Within DFT-r2SCAN, Mn₂P (P4/nmm) is found to have a maximum magnetic moment on an individual atom of 3.45 Bohr magnetons, a magnetisation μ0M of 0.00 T, a magnitude of the spin polarisation P at the Fermi energy of 0.00 % and a lowest energy among non-FM spin configurations, referenced to FM of -91 meV per magnetic atom. As measured, Mn2P (P-62m) has an ordered moment of 0.84 μB (for Mn, the largest, on two thirds of the pyramidal Mn, by neutron diffraction, on a polycrystal).

KCu2Ni2S3 (P4mm) was studied in DFT-r2SCAN, where its cell volume per atom equals 16.6 Å^3/atom.